Simulation summary

B3LYP gives In<sub>3</sub>PAs<sub>2</sub> (space group Pm) a computed bandgap of 0.87 eV. Measurements on In3PAs2 (alloy, F-43m) find a band gap of 0.7 eV (0 K, transmission edge and photoluminescence).
DFT (r2SCAN) gives Li substituting for Ag (site 3 of 4) in Pt3Ag2 (space group P1) (1 in 12) a DOS near E<sub>F</sub> (about ±0.4 eV) of 0.772 states/eV per atom.
r²SCAN+rVV10 predicts that the (110) facet of Rb<sub>2</sub>PdF<sub>3</sub>Br (space group Amm2) (7.2 Å film) (remark: doubtful: the cells may differ in a second way, such as a distortion that only some of them made, so their differences needn't come from the stated change) has a CBM depth below vacuum of 3.17 eV.
AM05 predicts that W<sub>2</sub>B<sub>3</sub> (space group Imm2) has a DOS near E<sub>F</sub> (about ±0.4 eV) of 0.271 states/eV per atom.